DFT results

Calculations on LuCo3 in R-3m with LAK yield a spin moment per Lu atom of 0.29 Bohr magnetons and a spin moment per Co atom of 2.13 Bohr magnetons.
In the lab, LuFe2 (Fd-3m) shows an ordered moment of 1.7 μB (C15 cubic Laves, for Fe, neutron diffraction). Calculations on cubic Laves phase LuFe2 with rev-vdW-DF2 yield a spin moment per Lu atom of 0.23 Bohr magnetons and a spin moment per Fe atom of 1.70 Bohr magnetons.
With PBE0, we obtain for Lu in P63/mmc a spin moment per Lu atom of 0.37 Bohr magnetons.